DFT results

According to r2SCAN, Hf substituting for Nb (3-fold site) in Nb4GaC3 (P63/mmc) (12.5% Hf) has a N(E) within ~0.4 eV of E_F of 0.254 states/eV per atom.
According to LDA, a C_N center in trigonal Al₂NAs (P3m1) (1 in 9) has a N(E) within ~0.4 eV of E_F of 0.118 states/eV per atom.
At the HSE06 level, triclinic Sr₂Ni₂SbAsN (P1) shows a N(E) within ~0.4 eV of E_F of 0.415 states/eV per atom.
At the r²SCAN+D3(BJ)-ATM level, orthorhombic La₂YAg₆Al₆ (Fmmm) shows a theoretical E_g of 0.00 eV.
At the r2SCAN level, a (110) slab of RhZn (about 10 Å thick, with Ni for the outermost Rh) shows a vacuum work function of 4.49 eV.
According to PBEsol, an orthorhombic Hf₂Ga₂Al(1 0 0) slab (Fdd2) (7.0 Å film) has a specific surface energy of 1.88 J m⁻².
According to PBEsol, P substituting for C (site 4 of 6) in Sn3Si5C6Ge2 (P1) (1 in 12) (remark: doubtful: the cells may differ in a second way, such as a distortion that only some of them made, so their differences needn't come from the stated change) has a N(E) within ~0.4 eV of E_F of 0.186 states/eV per atom.
According to SCAN+rVV10, tetragonal MgY₂Cu₂ (P4/mbm) (remark: doubtful: it includes the strain energy of another functional's geometry) has a ΔH_f of -0.30 eV per atom.
At the PBEsol level, a neutral Pd vacancy (site 2 of 5) in RhPd12Ag3 (P4/mmm) (32-atom cell) shows a N(E) within ~0.4 eV of E_F of 1.286 states/eV per atom, a degree of spin polarisation around E_F of -4.07 %, a total spin moment m_s of the cell of 3.246 Bohr magnetons and a maximum atom-resolved spin moment of 0.604 Bohr magnetons.
At the HSE06 level, a Li_Cu center in hexagonal AuCu₃ (P6₃/mmc) (1 in 18) shows a substitutional energy of -0.59 eV.
According to r2SCAN, a Mnᵢ⁰ center in hexagonal FrMnBr₃ (P6₃/mmc) (30-atom cell) (remark: not the ground state) has a theoretical width of the largest electronic gap close to E_F of 1.526 eV and a theoretical highest occupied to lowest unoccupied eigenvalue gap of 0.030 eV.
At the r2SCAN level, a Sn_Ga center (site 3 of 6) in trigonal ordered In₀.₂₅Ga₀.₇₅N (P3m1) (1 in 18) shows a unit-cell parameter a of 3.285 Å, a cell parameter along the c axis of 21.58 Å, an average distance from the impurity site to the 4 nearest atoms of 2.088 Å and a relative change in volume per atom of 1.808 %.
According to LDA, a Hf_Nb center in tetragonal Ti₂NbSn (P4₂/mmc) (1 in 8) (remark: doubtful: it includes the strain energy of another functional's geometry) has a substitutional energy of -0.03 eV.
According to LDA, a Zn_Co center in monoclinic Zr₃Co₄Ge₄ (C2/m) (1 in 12) (remark: doubtful: it includes the strain energy of another functional's geometry) has a substitutional energy of 0.37 eV.
At the r2SCAN level, monoclinic ordered Ag₃PTe₀.₅S₃.₅ (Pm) (remark: doubtful) shows a harmonic average of the effective mass of holes over crystal directions of 0.868 m₀.
According to r2SCAN, Ge substituting for As in Tl2BiAsTe4 (P2/m) (1 in 4) has a substitutional energy of 0.04 eV.
At the PBEsol level, a Vac_Mo⁰ center in a sheet of MnTeMoO₆ (36-atom cell) shows a total spin moment m_s of the cell of 20 Bohr magnetons and a maximum atom-resolved spin moment of 4.052 Bohr magnetons.
At the LDA level, rhombohedral In₃WO₃F₃ (R3) shows a theoretical E_g of 1.24 eV.
At the vdW-DF2 level, hexagonal Pd₇B₃ (P6₃mc) shows a N(E) within ~0.4 eV of E_F of 0.377 states/eV per atom.
According to r²SCAN+D3(BJ), a Ga_Pt center (site 1 of 2) in monoclinic SnPt₃Se₈ (C2/m) (1 in 6) has a substitutional energy of 0.13 eV.
According to PBEsol, rhombohedral ordered K₂.₅Li₀.₅Sb (R3̄m) has an electron effective mass of 0.13 m₀.
According to HISS, a cubic SrAuP(0 0 1) slab (P2₁3) (6.5 Å film) (remark: doubtful: it includes the strain energy of another functional's geometry) has a specific surface energy of 0.79 J m⁻².
According to SG4, a P_As center (site 2 of 2) in triclinic La₆GeAs₃S₂ (P1̄) (1 in 9) (remark: doubtful: it includes the strain energy of another functional's geometry) has a substitutional energy of -0.07 eV.
When TbCuSb2 (P4/nmm) is measured, the ordered moment is 7.8 μB (for Tb, 1.4 K, neutron powder diffraction). At the MS-B86bl level, TbCuSb2 (P4/nmm) shows a N(E) within ~0.2 eV of E_F of 1.260 states/eV per atom, a degree of spin polarisation around E_F of -76.65 % and a maximum atom-resolved spin moment of 5.689 Bohr magnetons.